bismuthinite (Bi2S3) in Pnma
functional: TPSS
remark: doubtful: it includes the strain energy of another functional's geometry
E$_{form}$: -0.40 eV per atom
lab value: formation enthalpy -143.1 kJ/mol (298 K, tabulated standard enthalpy of formation)

Cu$_{3}$Mo$_{2}$O$_{9}$ in P$\bar{1}$, triclinic
functional: r2SCAN meta-GGA
E$_{form}$: -1.52 eV per atom

W2TiVO8 in Imm2
functional: HSE06 hybrid DFT
remark: doubtful: it includes the strain energy of another functional's geometry
E$_{form}$: -2.27 eV per atom

ScIrO4 in P21/c
functional: SevenNet-0 (machine-learned potential)
E$_{form}$: -1.90 eV per atom

CrMoN$_{4}$W$_{2}$ in P$\bar{6}$m2, hexagonal
functional: MS-B86bl
remark: doubtful: it includes the strain energy of another functional's geometry
E$_{form}$: -0.07 eV per atom

N$_{3}$TaV$_{2}$ in R32, rhombohedral
functional: PET-MAD-S 1.6 (machine-learned potential)
E$_{form}$: -1.38 eV per atom

Pd8AgZn2 in C2/m
functional: HSE06 hybrid DFT
remark: doubtful: it includes the strain energy of another functional's geometry
E$_{form}$: -0.36 eV per atom

Ag$_{2}$CdGeSeTe$_{3}$ in Cm, monoclinic
functional: SevenNet-0 (machine-learned potential)
E$_{form}$: -0.23 eV per atom